Computed values

Task: estimate the r2SCAN+rVV10 result for cubic Mg3AsBr3 (space group No. 221).
Answer: volume 23.3 Å^3/atom

Q: What does r2SCAN+rVV10 give for U3Fe3Sb4 (space group I-43d)?
A: The volume is 21.2 Å^3/atom.

Measurements on Sn2P2S6 (Pc) find a volume of 22.86 Å³/atom (diffraction).
Q: What does r2SCAN+rVV10 give for ferroelectric Sn2P2S6?
A: The volume is 23.4 Å^3/atom.

In experiments on Bi2Se3 (R-3m), the volume is 28.38 Å³/atom (diffraction).
Task: estimate the r2SCAN+rVV10 result for trigonal Bi2Se3 (space group No. 164).
Answer: volume 29.6 Å^3/atom

Task: estimate the r2SCAN+rVV10 result for tetragonal LuHBr (space group No. 129).
Answer: volume 17.7 Å^3/atom

In experiments on Tl3BO3 (P63/m), the volume is 20.09 Å³/atom (diffraction).
Task: estimate the optB86b-vdW result for hexagonal Tl3BO3 (space group No. 176).
Answer: volume 20.0 Å^3/atom

Q: What does DFT-r2SCAN give for tetragonal Re2BeSi (space group No. 99)?
A: The volume is 12.2 Å^3/atom.

Task: estimate the DFT-r2SCAN result for Bi2MgTiO6 (space group P21/c).
Answer: volume 12.1 Å^3/atom

Q: What does DFT-r2SCAN give for tetragonal CaPd2Au (space group No. 123)?
A: The volume is 17.6 Å^3/atom.

When CaNiGa2 (Cmcm) is measured, the volume is 18.29 Å³/atom (293 K, diffraction).
Q: What does DFT-PBEsol give for orthorhombic CaNiGa2 (space group No. 63)?
A: The volume is 17.5 Å^3/atom.

Q: What does r2SCAN+rVV10 give for tetragonal La2BeN2 (space group No. 139)?
A: The volume is 16.3 Å^3/atom.

Q: What does DFT-r2SCAN give for rhombohedral GaAl(BO3)2 (space group No. 148)?
A: The volume is 8.2 Å^3/atom.

Q: What does r2SCAN+rVV10 give for hexagonal RbAlSi (space group No. 194)?
A: The volume is 30.0 Å^3/atom.

Q: What does DFT-r2SCAN give for CsZrO2F (space group P4/mmm)?
A: The volume is 15.8 Å^3/atom.

Task: estimate the DFT-r2SCAN result for SrCaPb2S4 (space group P21/m).
Answer: volume 26.1 Å^3/atom

Task: estimate the r2SCAN+rVV10 result for tetragonal PbTeCl4 (space group No. 87).
Answer: volume 29.2 Å^3/atom

Task: estimate the DFT-PBEsol result for orthorhombic Sr2InN (space group No. 63).
Answer: volume 25.2 Å^3/atom

Q: What does DFT-r2SCAN give for cubic Li3NbS4 (space group No. 215)?
A: The volume is 21.7 Å^3/atom.

In experiments on SrO (Fm-3m), the volume is 17.18 Å³/atom (diffraction).
Q: What does DFT-HSE06 give for rock salt SrO (space group No. 225)?
A: The volume is 17.1 Å^3/atom.

Task: estimate the r2SCAN+rVV10 result for RhSi3As3 (space group Cm).
Answer: volume 18.4 Å^3/atom

Task: estimate the r2SCAN+rVV10 result for NiBi6Br (space group Cm).
Answer: volume 31.5 Å^3/atom

Q: What does r2SCAN+D4 give for CuAuH2Se2 (space group P2/c)?
A: The volume is 18.4 Å^3/atom.

Q: What does DFT-r2SCAN give for tetragonal SrZn4 (space group No. 139)?
A: The volume is 20.0 Å^3/atom.

Task: estimate the rev-vdW-DF2 result for monoclinic GeCl2 (space group No. 14).
Answer: volume 27.7 Å^3/atom

Task: estimate the r2SCAN+rVV10 result for tetragonal Cs2PdI6 (space group No. 139).
Answer: volume 40.2 Å^3/atom

Task: estimate the DFT-r2SCAN result for rhombohedral SrRuZnH6 (space group No. 160).
Answer: volume 10.8 Å^3/atom

Task: estimate the r2SCAN+rVV10 result for cubic La3MgS4 (space group No. 221).
Answer: volume 24.4 Å^3/atom

Task: estimate the DFT-r2SCAN result for tetragonal Ir6GeP2 (space group No. 139).
Answer: volume 14.7 Å^3/atom

Q: What does DFT-r2SCAN give for CuPt-ordered InGaAs2 (space group No. 160)?
A: The volume is 25.6 Å^3/atom.

Task: estimate the DFT-r2SCAN result for orthorhombic CaMgIn (space group No. 62).
Answer: volume 27.5 Å^3/atom

Task: estimate the r2SCAN+rVV10 result for trigonal YAlN2 (space group No. 156).
Answer: volume 13.0 Å^3/atom

Experimentally, Na5LuW4O16 (I41/a) has a volume of 14.07 Å³/atom (300 K, diffraction).
Task: estimate the DFT-r2SCAN result for monoclinic Na5LuW4O16 (space group No. 12).
Answer: volume 14.6 Å^3/atom